Computed values

| Crystal | Symmetry | Case | Method | Remark | Result | experimental value |
|---|---|---|---|---|---|---|
| C4H6Cl10Ge4 | No. 2 | - | r2SCAN+D3(BJ) | - | volume per atom 19.3 Å³/atom | - |
| Hf2MnFe3 | R-3m | - | mBEEF | - | net magnetic moment μ 1.22 Bohr magnetons per atom | - |
| CuInTe2 | I-42d | -1% biaxial strain in the (001) plane | hybrid DFT (HSE06) | - | calculated minimum vertical band gap 1.021 eV | unstrained CuInTe2 (I-42d): band gap 0.96 eV |
| Co2V | No. 71 | - | PET-OMat-S (machine-learned potential) | - | volume per atom 11.4 Å³/atom | - |
| GdNiPb2 | No. 129 | - | r2SCAN+SOC | - | net magnetic moment μ 1.79 Bohr magnetons per atom | - |
| anatase titanium dioxide | - | [100] axis strained uniaxially by -1% | hybrid DFT (HSE06) | - | calculated minimum vertical band gap 4.079 eV; median photon energy of the optical transitions 8.080 eV; strain energy Es 0.936 meV/atom; uniaxial stress (+ tensile, − compressive) -2.537 GPa | unstrained TiO2 (anatase, I41/amd): smallest direct gap 3.98 eV (experiment quoted from earlier work) |
| α-tungsten monoboride | No. 141 | under 10 GPa pressure | SG4 | - | mean density of states in a window of roughly ±0.2 eV centred on EF 0.289 states/eV per atom | - |
| m-hafnium oxide | - | (001) in-plane biaxial strain of -2.25%, no out-of-plane cell relaxation | mBJ | doubtful | hole effective mass (harmonic mean over directions) 3.247 mₑ | - |
| TiSn3S6Te2 | P3m1 | - | rev-vdW-DF2 | - | mean density of states in a window of roughly ±0.4 eV centred on EF 0.331 states/eV per atom | - |
| As2BaO8V | No. 12 | under 10 GPa pressure | PBEsol+DMFT | - | largest paramagnetic-state d-shell local moment at long times 0.982 Bohr magnetons; maximum instantaneous local moment of a d shell 1.526 Bohr magnetons | - |
| Hf3S2SeTaTe5 | No. 6 | - | HSE06+D3(BJ) | - | calculated Eg 0.00 eV | - |
| M-type lutetium tantalate | - | biaxially strained by +2% in the (100) plane | DFT (PBEsol) | - | hole effective mass (harmonic mean over directions) 1.694 mₑ; strain energy Es 9.089 meV/atom; avg. in-plane stress (+ = tension) 6.238 GPa | - |
| Cr2N5Nb2W | No. 44 | - | optB88-vdW | - | net magnetic moment μ 0.44 Bohr magnetons per atom | - |
| Cl2OSe | No. 11 | - | rev-vdW-DF2 | doubtful: it relaxed to a cell whose proportions differ from the given one's by over 8% | B0 10 GPa | - |
| Ni4SbZr | No. 216 | biaxially strained by -1.2% in the (001) plane | PBEsol+DMFT | - | largest paramagnetic-state d-shell local moment at long times 0.133 Bohr magnetons; maximum instantaneous local moment of a d shell 1.006 Bohr magnetons; mass enhancement m*/m 1.553 | - |
| C2N2TaTi3 | No. 166 | biaxially strained by +2.25% in the (10-10) plane | GFN1-xTB (tight binding) | - | volume per atom 9.4 Å³/atom | - |